Q: What does GGA-PBE give for Cu substituting for Ni (CuNi) in FeNiB2 [Amm2] (substituted fraction x = 1/6)?
A: The lattice parameter a is 2.994 Å, the lattice constant b is 2.931 Å, the length of lattice vector c is 7.370 Å, the mean distance between the dopant and its 7 nearest neighbours is 2.199 Å and the relative change in mean atomic volume is 0.870 %.

Q: What does GGA-PBEsol give for Al substituting for Ge (AlGe) in GeSiO4 [C2221] (substituted fraction x = 1/4)?
A: The lattice parameter a is 7.192 Å, the lattice constant b is 7.202 Å, the length of lattice vector c is 7.014 Å, the mean distance between the dopant and its 4 nearest neighbours is 1.744 Å and the relative change in mean atomic volume is 3.549 %.

Task: estimate the GGA-PBEsol result for Si substituting for P (SiP) (next to 2 Ga and 2 In) in InGa2P3 [I-4m2] (doped with 6.67% silicon).
Answer: lattice parameter a 3.932 Å, length of lattice vector c 16.96 Å, mean distance between the dopant and its 4 nearest neighbours 2.456 Å and relative change in mean atomic volume 0.450 %

Q: What does r²SCAN give for Nb2CN [P-6m2]?
A: The lattice parameter a is 3.004 Å and the length of lattice vector c is 5.720 Å.

Experimentally, BaMn2Sb2 (I4/mmm) has a = 4.397, c = 14.33 Å (tetragonal ThCr2Si2-type, single crystal, 300 K, single-crystal XRD).
Q: What does GGA-PBEsol give for BaMn2Sb2 [I4/mmm]?
A: The lattice parameter a is 4.296 Å and the length of lattice vector c is 13.70 Å.

Q: What does r²SCAN give for Zr substituting for Li (ZrLi) in LiGa3 [Pm-3m] (substituted fraction x = 1/8)?
A: The lattice parameter a is 4.010 Å, the mean distance between the dopant and its 12 nearest neighbours is 2.903 Å and the relative change in mean atomic volume is 0.537 %.

Task: estimate the GGA-PBEsol result for AgSn2 [I4/mmm].
Answer: lattice parameter a 3.215 Å, length of lattice vector c 13.22 Å, mass density 8.389 g/cm^3, average nearest-neighbor distance ⟨dNN⟩ 3.011 Å and shortest interatomic distance 3.011 Å

Task: estimate the LDA result for Ge substituting for Ga (GeGa) in YGaAlN3 [Cm] (substituted fraction x = 1/6).
Answer: lattice parameter a 5.741 Å, lattice constant b 10.17 Å, length of lattice vector c 5.098 Å, mean distance between the dopant and its 4 nearest neighbours 1.858 Å and relative change in mean atomic volume -0.376 %

Q: What does PBE+D3(BJ) give for P substituting for Se (site 2 of 2) in Ga4TeSe2S [P3m1] (25% P)?
A: The lattice parameter a is 3.824 Å, the length of lattice vector c is 15.44 Å, the mean distance between the dopant and its 3 nearest neighbours is 2.302 Å and the relative change in mean atomic volume is -1.992 %.

Q: What does GGA-PBE give for Sn substituting for Ga (SnGa) in InGaZnO4 (IGZO) [R3m] (substituted fraction x = 1/4)?
A: The lattice parameter a is 3.407 Å, the length of lattice vector c is 26.38 Å, the mean distance between the dopant and its 5 nearest neighbours is 2.059 Å and the relative change in mean atomic volume is 3.704 %.

Q: What does GGA-PBE give for Pt substituting for Ru (PtRu) (next to 4 Al, 4 Ru and 4 Ti) in Ti2Ru3Al3 [P-4m2] (substituted fraction x = 1/12)?
A: The lattice parameter a is 3.820 Å, the length of lattice vector c is 8.057 Å, the mean distance between the dopant and its 12 nearest neighbours is 2.808 Å and the relative change in mean atomic volume is 0.457 %.

Q: What does GGA-PBE give for BAlSb2 [R3m]?
A: The lattice parameter a is 4.048 Å and the length of lattice vector c is 20.41 Å.